Calculated properties

Task: estimate the PET-OMat-S (machine-learned potential) result for SiGe [Pmma].
Answer: shear modulus (Hill average) 52.19 GPa, Young's modulus (Hill average) 126.2 GPa and energy relative to the Cm structure 1.06 meV/atom

Task: estimate the CHGNet 0.3.0 (machine-learned potential) result for BiRuO3 [R3c] (remark: doubtful: it relaxed to a cell whose proportions differ from the given one's by over 8%).
Answer: shear modulus (Hill average) 22.31 GPa, Young's modulus (Hill average) 63.21 GPa, elastic constant C11 185.3 GPa, elastic constant C12 151.2 GPa, elastic constant C13 101.4 GPa and elastic constant C33 125.3 GPa

Q: What does r²SCAN+D3(BJ) give for zinc-blende InP [F-43m]?
A: The shear modulus (Hill average) is 34.91 GPa, the Young's modulus (Hill average) is 89.64 GPa, the elastic constant C11 is 98.79 GPa, the elastic constant C12 is 54.29 GPa and the elastic constant C44 is 47.22 GPa.
In experiments on InP (F-43m), the shear modulus is 34.3 GPa (isotropic average of measured elastic constants), the Young's modulus is 86 GPa, the C11 is 102.2 GPa (zinc-blende, single crystal, 298 K, average of three measurements, ultrasound velocity), the C12 is 57.6 GPa (single crystal, 298 K) and the C44 is 45.6 GPa.

Q: What does PBEsol give for ordered Al0.75In0.25N [I4/mmm]?
A: The shear modulus (Hill average) is 166.3 GPa, the Young's modulus (Hill average) is 403.5 GPa, the elastic constant C11 is 366.1 GPa, the elastic constant C12 is 163.4 GPa and the elastic constant C13 is 159.5 GPa.

Q: What does PET-OMAD-S (machine-learned potential) give for Sn2TiGeS4Se4 [C2]?
A: The shear modulus (Hill average) is 9.82 GPa, the Young's modulus (Hill average) is 24.27 GPa, the Poisson's ratio (Hill average) is 0.236, the longitudinal speed of sound in a polycrystal is 2.623 km/s, the transverse speed of sound in a polycrystal is 1.542 km/s and the elastic Debye temperature is 169.9 K.

Task: estimate the SevenNet-0 (machine-learned potential) result for AgAsO2 [C2/m].
Answer: shear modulus (Hill average) 10.78 GPa, Young's modulus (Hill average) 27.54 GPa, Poisson's ratio (Hill average) 0.278, longitudinal speed of sound in a polycrystal 2.612 km/s, transverse speed of sound in a polycrystal 1.449 km/s and elastic Debye temperature 185.6 K

Q: What does PET-MAD-S 1.6+D3(BJ) (machine-learned potential) give for Rb4TiPtBr12 [P-3m1]?
A: The shear modulus (Hill average) is 6.53 GPa, the Young's modulus (Hill average) is 17.16 GPa, the elastic constant C11 is 37.66 GPa, the elastic constant C12 is 12.00 GPa, the elastic constant C13 is 4.37 GPa and the elastic constant C33 is 26.43 GPa.

Task: estimate the PET-OMat-S (machine-learned potential) result for RuNi2Si6 [I4/mmm].
Answer: shear modulus (Hill average) 36.06 GPa, Young's modulus (Hill average) 100.4 GPa, elastic constant C11 207.0 GPa, elastic constant C12 110.0 GPa, elastic constant C13 141.2 GPa and elastic constant C33 196.1 GPa

Q: What does MACE-MPA-0 (machine-learned potential) give for ordered AlP0.25As0.75 [R3m]?
A: The shear modulus (Hill average) is 36.91 GPa, the Young's modulus (Hill average) is 97.05 GPa, the elastic constant C11 is 145.0 GPa, the elastic constant C12 is 62.79 GPa, the elastic constant C13 is 53.72 GPa and the elastic constant C33 is 154.5 GPa.

Task: estimate the GFN1-xTB (tight binding) result for ordered Si0.5Sn0.5 [R-3m].
Answer: shear modulus (Hill average) 15.79 GPa, Young's modulus (Hill average) 43.07 GPa, elastic constant C11 69.81 GPa, elastic constant C12 42.24 GPa, elastic constant C13 36.68 GPa and elastic constant C33 109.7 GPa

Task: estimate the SevenNet-0 (machine-learned potential) result for Na2V3Cl8 [R-3m] (remark: not the ground state).
Answer: shear modulus (Hill average) 7.35 GPa, Young's modulus (Hill average) 19.84 GPa, elastic constant C11 36.57 GPa, elastic constant C12 17.96 GPa, elastic constant C13 13.22 GPa and elastic constant C33 36.50 GPa

Task: estimate the PET-MAD-S 1.6 (machine-learned potential) result for GaAl2SbAs2 [P3m1].
Answer: shear modulus (Hill average) 35.00 GPa, Young's modulus (Hill average) 87.86 GPa, elastic constant C11 110.1 GPa, elastic constant C12 36.22 GPa, elastic constant C13 30.32 GPa and elastic constant C33 124.4 GPa

Task: estimate the MACE-MPA-0 (machine-learned potential) result for TiTaRu4 [F-43m].
Answer: shear modulus (Hill average) 53.75 GPa, Young's modulus (Hill average) 150.6 GPa, elastic constant C11 297.8 GPa, elastic constant C12 229.3 GPa and elastic constant C44 72.71 GPa

Q: What does PET-OMAD-S (machine-learned potential) give for tetragonal HfO2?
A: The shear modulus (Hill average) is 72.82 GPa, the Young's modulus (Hill average) is 192.8 GPa, the elastic constant C11 is 371.7 GPa, the elastic constant C12 is 216.5 GPa, the elastic constant C13 is 57.31 GPa and the elastic constant C33 is 293.1 GPa.
Experimentally, HfO2 (P21/c) has a shear modulus of 109.2 GPa (powder, sonic resonance at room temperature). Experimentally, HfO2 (monoclinic, P21/c) has a Young's modulus of 240 GPa (298 K).

Task: estimate the PBEsol result for ordered In0.5Ga0.5N [P4/mmm] (in the InScN2 lattice).
Answer: shear modulus (Hill average) 88.25 GPa, Young's modulus (Hill average) 218.6 GPa, elastic constant C11 297.0 GPa, elastic constant C12 25.31 GPa, elastic constant C13 105.9 GPa and elastic constant C33 188.8 GPa

Task: estimate the rVV10 result for ordered W0.75Mo0.25Te2 [P-6m2].
Answer: shear modulus (Hill average) 28.32 GPa, Young's modulus (Hill average) 69.02 GPa, elastic constant C11 119.5 GPa, elastic constant C12 27.70 GPa and elastic constant C13 14.38 GPa

Task: estimate the MACE-MPA-0 (machine-learned potential) result for MnFeNi2 [Pmmm].
Answer: shear modulus (Hill average) 88.96 GPa, Young's modulus (Hill average) 223.6 GPa, highest zone-centre vibration of the computed cell 271.9 cm⁻¹, Poisson's ratio (Hill average) 0.257, longitudinal speed of sound in a polycrystal 5.762 km/s and transverse speed of sound in a polycrystal 3.297 km/s

Task: estimate the GFN1-xTB (tight binding) result for Al3PAs2 [Cmc2_1].
Answer: shear modulus (Hill average) 31.69 GPa, Young's modulus (Hill average) 82.32 GPa, Poisson's ratio (Hill average) 0.299, Vickers hardness (empirical estimate) 4.785 GPa, longitudinal speed of sound in a polycrystal 5.724 km/s and transverse speed of sound in a polycrystal 3.066 km/s

Q: What does PET-OMat-S (machine-learned potential) give for ScGa2AlN4 [P-42m]?
A: The shear modulus (Hill average) is 76.24 GPa, the Young's modulus (Hill average) is 197.3 GPa, the elastic constant C11 is 228.1 GPa, the elastic constant C12 is 128.6 GPa, the elastic constant C13 is 125.2 GPa and the elastic constant C33 is 224.0 GPa.

Q: What does PET-OMat-S (machine-learned potential) give for TiMoN2 [P3m1]?
A: The shear modulus (Hill average) is 176.4 GPa, the Young's modulus (Hill average) is 441.3 GPa, the elastic constant C11 is 469.2 GPa, the elastic constant C12 is 150.3 GPa, the elastic constant C13 is 211.0 GPa and the elastic constant C33 is 622.6 GPa.

Q: What does PET-MAD-S 1.6 (machine-learned potential) give for TaMoN2 [Pmm2]?
A: The shear modulus (Hill average) is 139.0 GPa, the Young's modulus (Hill average) is 350.9 GPa, the Poisson's ratio (Hill average) is 0.262, the longitudinal speed of sound in a polycrystal is 5.960 km/s, the transverse speed of sound in a polycrystal is 3.385 km/s and the elastic Debye temperature is 512.8 K.

Task: estimate the r²SCAN result for ordered Si0.875Ge0.125 [P-43m].
Answer: shear modulus (Hill average) 67.90 GPa, Young's modulus (Hill average) 164.3 GPa, elastic constant C11 163.7 GPa, elastic constant C12 59.60 GPa and elastic constant C44 81.13 GPa

Task: estimate the MACE-MPA-0 (machine-learned potential) result for B1 YP.
Answer: shear modulus (Hill average) 62.25 GPa, Young's modulus (Hill average) 152.8 GPa, elastic constant C11 215.4 GPa, elastic constant C12 32.50 GPa and elastic constant C44 47.90 GPa

Q: What does SevenNet-l3i5 (machine-learned potential) give for trigonal Te?
A: The shear modulus (Hill average) is 6.19 GPa, the Young's modulus (Hill average) is 17.17 GPa, the elastic constant C11 is 29.16 GPa, the elastic constant C12 is 18.83 GPa, the elastic constant C13 is 25.58 GPa and the elastic constant C33 is 44.30 GPa.
In the lab, it shows a shear modulus of 16 GPa (trigonal), a Young's modulus of 41 GPa, a C11 of 32.8 GPa (trigonal, adiabatic), a C12 of 9 GPa (single crystal, 293 K, ultrasonic), a C13 of 25 GPa (trigonal, adiabatic) and a C33 of 71 GPa (single crystal).

Q: What does LDA give for antifluorite Li2S?
A: The shear modulus (Hill average) is 34.44 GPa, the Young's modulus (Hill average) is 81.87 GPa, the elastic constant C11 is 91.15 GPa, the elastic constant C12 is 20.14 GPa and the elastic constant C44 is 33.75 GPa.

Task: estimate the PET-MAD-S 1.6 (machine-learned potential) result for Y2Cl3Br3 [Pm].
Answer: shear modulus (Hill average) 11.48 GPa and Young's modulus (Hill average) 27.81 GPa

Q: What does SevenNet-0 (machine-learned potential) give for ordered Sc0.75Al0.25N [P4/mmm]?
A: The shear modulus (Hill average) is 123.4 GPa, the Young's modulus (Hill average) is 311.4 GPa, the elastic constant C11 is 399.0 GPa, the elastic constant C12 is 131.9 GPa, the elastic constant C13 is 136.2 GPa and the elastic constant C33 is 353.3 GPa.

Task: estimate the SevenNet-l3i5 (machine-learned potential) result for Pb2ZrHfO6 [Cm].
Answer: shear modulus (Hill average) 52.82 GPa, Young's modulus (Hill average) 138.0 GPa, Poisson's ratio (Hill average) 0.306, longitudinal speed of sound in a polycrystal 4.675 km/s, transverse speed of sound in a polycrystal 2.470 km/s and elastic Debye temperature 333.6 K

Task: estimate the revPBE result for ScGaO3 [R32].
Answer: shear modulus (Hill average) 74.88 GPa, Young's modulus (Hill average) 195.9 GPa, elastic constant C11 295.7 GPa, elastic constant C12 137.5 GPa and elastic constant C13 105.1 GPa

Task: estimate the Tersoff (force field) result for Ge [Ia-3].
Answer: shear modulus (Hill average) 37.67 GPa, Young's modulus (Hill average) 96.27 GPa and energy relative to the diamond structure 262.9 meV/atom
Experiment gives Ge (Fd-3m) a shear modulus of 52 GPa (300 K) and a Young's modulus of 131.7 GPa (298 K).

Task: estimate the SevenNet-0+D3(BJ) (machine-learned potential) result for CuGaS2 [Ama2].
Answer: shear modulus (Hill average) 22.56 GPa, Young's modulus (Hill average) 61.37 GPa, highest zone-centre vibration of the computed cell 381.3 cm⁻¹, energy relative to the I-42d order 41.29 meV/atom, Poisson's ratio (Hill average) 0.360 and longitudinal speed of sound in a polycrystal 4.818 km/s

Task: estimate the PET-MAD-S 1.6 (machine-learned potential) result for HfTa2NbC4 [Cm].
Answer: shear modulus (Hill average) 157.7 GPa, Young's modulus (Hill average) 391.1 GPa, Poisson's ratio (Hill average) 0.240, longitudinal speed of sound in a polycrystal 6.104 km/s, transverse speed of sound in a polycrystal 3.568 km/s and elastic Debye temperature 523.1 K